{"formula": "PbSnSr2Si", "sg": "Pm", "case": "+2.4% isotropic strain within the (010) plane", "xc": "r2SCAN+SOC", "density of states within about 0.2 eV of the Fermi level [states/eV per atom]": 0.420, "energy relative to the unstrained cell [meV/atom]": 9.346, "mean in-plane stress, positive in tension [GPa]": 1.811}
{"formula": "Al2CuLiO4", "sg": "R-3m", "case": "SL with (m, n) = (1, 1)", "xc": "DFT (PBEsol)", "volume [Å³ per atom]": 9.9}
{"formula": "InKO2", "sg": "P-3m1", "xc": "r2SCAN meta-GGA", "formation energy [eV per atom]": -1.79}
{"formula": "VGe2 (vanadium digermanide)", "sg": "I4/mmm", "xc": "DFT (PBEsol)", "density of states within about 0.2 eV of the Fermi level [states/eV per atom]": 0.425, "mean Fermi velocity [10⁵ m/s]": 4.850, "Drude plasma energy (mean over directions) [eV]": 4.586, "Drude plasma energy (in the basal plane) [eV]": 4.915, "Drude plasma energy (along c) [eV]": 3.845, "resistivity times mean free path, ρλ (mean over directions) [10⁻¹⁶ Ω m²]": 12.85}
{"formula": "GeSiC", "sg": "P3m1", "case": "ε_[0001] = -2%, uniaxial", "xc": "DFT (PBEsol)", "remark": "doubtful", "energy relative to the unstrained cell [meV/atom]": 3.839}
{"formula": "CdGeN2 (cadmium germanium nitride)", "sg": "I-42d", "xc": "WC", "lowest optical phonon at the zone centre (negative if imaginary) [cm⁻¹]": 116.4}
{"formula": "ZnHg2CdTeS3", "sg": "Amm2", "xc": "Stillinger-Weber (force field)", "transverse speed of sound in a polycrystal [km/s]": 2.075, "elastic Debye temperature [K]": 234.0}
{"formula": "Ag2HgSnSe4", "sg": "I-42m", "xc": "HSE06 hybrid DFT", "calculated band gap [eV]": 0.41}
{"formula": "CaAl2O4", "sg": "Fd-3m", "xc": "r2SCAN+D3(BJ)", "volume [Å³ per atom]": 10.7, "observed": "CaAl2O4 (P21/c): volume 12.76 Å³/atom (diffraction)"}
{"formula": "ZnCdSi2As4", "sg": "I-4", "case": "-1% isotropic strain within the (100) plane", "xc": "r2SCAN meta-GGA", "volume [Å³ per atom]": 22.5}
{"formula": "corundum-type V2O3", "sg": "R-3c", "case": "-3.6% biaxial strain in the (10-10) plane", "xc": "HSE06 hybrid DFT", "magnetic moment [μB per atom]": 0.80}
{"formula": "GaScF6", "sg": "Fm-3m", "xc": "SOGGA11", "calculated band gap [eV]": 6.03}
{"formula": "Cu2ZrLaSb2", "sg": "P-3m1", "xc": "AM05", "formation energy [eV per atom]": -0.62}
{"formula": "SrTiPt2In", "sg": "I-4m2", "xc": "HSE06 hybrid DFT", "remark": "without LO-TO splitting", "highest zone-center phonon [cm⁻¹]": 209}
{"formula": "MgCdZn2S4", "sg": "R3m", "xc": "HSE06 hybrid DFT", "calculated band gap [eV]": 2.79}
{"formula": "ordered Mg0.5Zn0.5O", "sg": "P4/mmm", "case": "ε_[110] = -3%, uniaxial", "xc": "DFT-LDA", "calculated band gap [eV]": 1.82, "observed": "Mg0.5Zn0.5O (alloy, P63mc): band gap 4.5 eV (film)"}
{"formula": "InPtTi6", "sg": "Pm-3", "xc": "PET-MAD-S 1.6 (machine-learned potential)", "lowest optical phonon at the zone centre (negative if imaginary) [cm⁻¹]": 105.9}
{"formula": "BiAgOSe", "sg": "P4/nmm", "case": "+3% isotropic strain within the (110) plane", "xc": "DFT-LDA", "remark": "without LO-TO splitting", "highest zone-center phonon [cm⁻¹]": 428}
{"formula": "ordered PbSe0.5S0.5", "sg": "C2/m", "xc": "GAM", "remark": "doubtful", "electron effective mass [electron masses]": 0.18}
{"formula": "Na2Rb4AsP", "sg": "P-6m2", "xc": "HSE06 hybrid DFT", "volume [Å³ per atom]": 35.3}
{"formula": "Sn2ZrN4", "sg": "R3m", "xc": "DFT-LDA", "formation energy [eV per atom]": -0.65}
{"formula": "TiZrHfSe6", "sg": "P312", "case": "under 1.5 GPa pressure", "xc": "BEEF-vdW", "volume [Å³ per atom]": 24.3}
{"formula": "LiLaSTe", "sg": "P3m1", "xc": "DFT (PBEsol)", "formation energy [eV per atom]": -1.61}
{"formula": "Ra4SbP3H4", "sg": "R3m", "xc": "DFT (PBEsol)", "remark": "doubtful", "static dielectric constant": 17.6}